At the SevenNet-0 (machine-learned potential) level, Hf5Cr (Cmmm, no. 65) (remark: doubtful: it relaxed to a cell whose proportions differ from the given one's by over 8%) shows a shear modulus (Hill average) of 20.61 GPa, a Young's modulus (Hill average) of 58.56 GPa, a Poisson's ratio (Hill average) of 0.421, a longitudinal speed of sound in a polycrystal of 3.436 km/s, a transverse speed of sound in a polycrystal of 1.271 km/s and an elastic Debye temperature of 157.0 K.
At the hybrid DFT (HSE06) level, ordered NiWSi1.5Ge0.5 (P4mm, no. 99) (+1.5% shear strain between [100] and [001]) shows a density of states within about 0.2 eV of the Fermi level of 0.550 states/eV per atom, an energy relative to the unstrained cell of 0.555 meV/atom and a shear stress of 0.335 GPa.
According to DFT-PBEsol, Mo5CrN6 (C2/m, no. 12) (remark: without LO-TO splitting) has a top optical phonon of 616 cm-1.
According to hybrid DFT (HSE06), Pd8TeSe (C2) (+2% biaxial strain in the (001) plane, other dimensions held) has a calculated band gap of 0.0 eV.
At the DFT-PBEsol level, Nb2VPt (P42/mmc, no. 131) (spins alternating (100) planes) (remark: doubtful) shows a net moment of 0.0 μB/atom.
At the rVV10 level, C16H22Br6F2N2Pb (P-1, no. 2) (remark: doubtful: two programs disagree under rVV10) shows a mean electron mass of 2.37 m_e.
At the DFT (r2SCAN) level, ordered Ba0.5Sr0.5NiZnGe2 (C222, no. 21) (at 4 GPa) shows a lattice constant a of 5.950 Å, a lattice constant b of 10.41 Å, a lattice constant c of 5.971 Å, a density of 6.859 g/cm³, a mean distance to the nearest neighbour of 2.614 Å and a shortest distance from Sr to its first shell of neighbours of 3.251 Å.
At the LAK level, TiNi2Ga (P4/mmm, no. 123) (+0.8% biaxial strain in the (001) plane) shows a density of states within about 0.2 eV of the Fermi level of 0.736 states/eV per atom and a mean Fermi velocity of 2.730 10⁵ m/s.
At the r²SCANh level, C6H10N2O4 (Ibam) shows a calculated band gap of 2.2 eV.
According to mBEEF, Mn3Co4Ga (P4/mmm, no. 123) has a net moment of 1.6 μB/atom.
At the BLYP level, Cu3SbS4 (Amm2, no. 38) (Imm2 order) (remark: doubtful: it includes the strain energy of another functional's geometry) shows an energy relative to the P-43m order of 65.16 meV/atom.
According to DFT-PBEsol, K3Zn2F7 (I4/mmm) has a volume of 15 Å³/atom. As measured, K3Zn2F7 (I4/mmm) has a volume of 14.54 Å³/atom (diffraction).
At the r²SCAN+D4 level, CCl3F3Si (C2/m, no. 12) (at 2 GPa) shows a hole mass (harmonic mean over directions) of 2.115 m_e.
At the hybrid DFT (HSE06) level, Sr4Al5Si (Amm2, no. 38) shows an energy of formation of -0.3 eV/atom.
According to hybrid DFT (HSE06), NaGaTe2 (Cccm) (remark: doubtful) has a hole mass (harmonic mean over directions) of 0.532 m_e.
At the DFT-PBEsol level, Mn2Ni3Ge (P63/mmc, no. 194) shows a volume of 12 Å³/atom.